* cubic ZrAgGa (space group No. 216): HSE06 (remark: doubtful: the gap is so narrow that the bands may be inverted) mean electron effective mass 0.09 m_e
* SnSeTe (space group P-3m1), on the lattice of PtSeTe: rVV10 density of states within about 0.2 eV of the Fermi level 0.468 states/eV per atom
* rhombohedral NaGaIn₂I₆ (space group No. 148): PET-MAD-S 1.6 (machine-learned potential) volume 39.2 Å³/atom
* trigonal silicon carbide (space group No. 156), -1.5% (11-20) biaxial strain: r²SCAN energy relative to the unstrained cell 8.620 meV/atom, mean in-plane stress, positive in tension -9.090 GPa
* Mg2CdNi3Zn2 (space group Immm), on the lattice of Mg2CdPd3Zn2: PBEsol lowest optical phonon at the zone centre (negative if imaginary) 70.64 cm⁻¹
* tetragonal ordered Ba₀.₅Sr₀.₅Te (space group No. 123): PBEsol volume 39.2 Å³/atom
* trigonal Nb₂VC₃ (space group No. 164): r²SCAN density 7.191 g/cm³, mean distance to the nearest neighbour 2.174 Å, lattice constant a 3.107 Å, lattice constant c 7.535 Å, mean distance from the Nb site to its 6 nearest neighbours 2.220 Å
* triclinic InGa₅Sb₄As₂ (space group No. 1): PET-OMat-S (machine-learned potential) formation energy -0.17 eV/atom
* tetragonal ZrCr₅Ga₂ (space group No. 115): HSE06 calculated band gap 0.00 eV
* orthorhombic Ca₂MgVO₄ (space group No. 65): PBEsol (remark: not the ground state) calculated band gap 0.30 eV
* rhombohedral K₂SnTeO₆ (space group No. 146): PBEsol bulk modulus 68 GPa
* trigonal Mg₂Zn₄SeS₄Te (space group No. 143): PET-MAD-S 1.6 (machine-learned potential) volume 22.5 Å³/atom
* rhombohedral Sr₄Te₃ (space group No. 166): PET-OMat-S+D3(BJ) (machine-learned potential) volume 39.9 Å³/atom
* orthorhombic Hf₂ZrVN₄ (space group No. 47): PBEsol formation energy -1.67 eV/atom
* MgS (space group F-43m): PBEsol mean lattice thermal conductivity at 300 K 32.42 W/(m K), mean lattice thermal conductivity at 300 K with a single isotope of each element 33.76 W/(m K)
* monoclinic ordered Pb₂CdSe₁.₅S₁.₅ (space group No. 5): LDA calculated band gap 0.27 eV
* rhombohedral ZnIn₂PbCl₆ (space group No. 146): TASK calculated smallest direct gap 3.999 eV
* zinc-blende CdTe (space group F-43m): r²SCAN+SOC volume 35.2 Å³/atom; vs lab value: volume 34.01 Å³/atom (diffraction)
* chalcopyrite copper gallium diselenide, 1 GPa: PBEsol shear modulus (Hill average) 30.71 GPa, Young's modulus (Hill average) 81.11 GPa, elastic constant C11 101.0 GPa, elastic constant C12 62.85 GPa, elastic constant C13 62.72 GPa
* SrMgGaGe2 (space group I-4m2): HSE06 elastic constant C33 79.74 GPa, elastic constant C44 12.98 GPa, Poisson's ratio (Hill average) 0.334, longitudinal speed of sound in a polycrystal 3.984 km/s, transverse speed of sound in a polycrystal 1.988 km/s, elastic Debye temperature 235.1 K
* tetragonal Fr₂AsCl₅ (space group No. 107): HSE06 calculated band gap 4.19 eV
* orthorhombic TaWRe₂P₄ (space group No. 42): PET-OMat-S (machine-learned potential) volume 14.7 Å³/atom
* monoclinic ordered Al₀.₈₇₅Ga₀.₁₂₅P₀.₃₇₅As₀.₅Sb₀.₁₂₅ (space group No. 6): HSE06 mean distance from Ga to its 4 nearest neighbours 2.429 Å, mean distance from Al to its 4 nearest neighbours 2.458 Å
* cubic Sn₂C (space group No. 225): r²SCAN density of states within about 0.2 eV of the Fermi level 0.273 states/eV per atom, mean Fermi velocity 7.891 10⁵ m/s
* monoclinic Sn₃Pb₃C₄Ge₂ (space group No. 8): r²SCAN density 7.699 g/cm³, mean distance to the nearest neighbour 2.298 Å, lattice constant a 6.777 Å, lattice constant b 11.74 Å, lattice constant c 6.777 Å, β of the conventional cell 110.4 °
* tetragonal Cs₃KAuCl₃ (space group No. 123): LDA hole mass (harmonic mean over directions) 0.475 m_e, shear modulus (Hill average) 7.52 GPa, Young's modulus (Hill average) 19.86 GPa, highest zone-centre vibration of the computed cell 133.6 cm⁻¹, energy of mixing from K4AuCl3 and Cs4AuCl3 in the Pm-3m structure 24.57 meV/atom, Poisson's ratio (Hill average) 0.321
* orthorhombic Sc₃W₂Se (space group No. 71): HSE06 (remark: without LO-TO splitting) highest zone-center phonon frequency 370 cm-1
* cubic Cu₇Al (space group No. 225): AM05 volume 11.7 Å³/atom
* rhombohedral Si₃C (space group No. 160): WC density of states within about 0.2 eV of the Fermi level 0.181 states/eV per atom, mean Fermi velocity 6.358 10⁵ m/s
* monoclinic CuAlSO (space group No. 10): PBEsol (remark: doubtful: the cell and its end members may not have kept one structure) energy of mixing from CuAlO2 and CuAlS2 in the R-3m structure 224.6 meV/atom
* cubic HfW (space group No. 227): PBEsol lowest optical phonon at the zone centre (negative if imaginary) 111.5 cm⁻¹
* monoclinic Bi₂Te₂S (space group No. 12): rVV10 volume 32.8 Å³/atom; vs lab value: Bi2Te2S (R-3m): volume 32.29 Å³/atom (diffraction)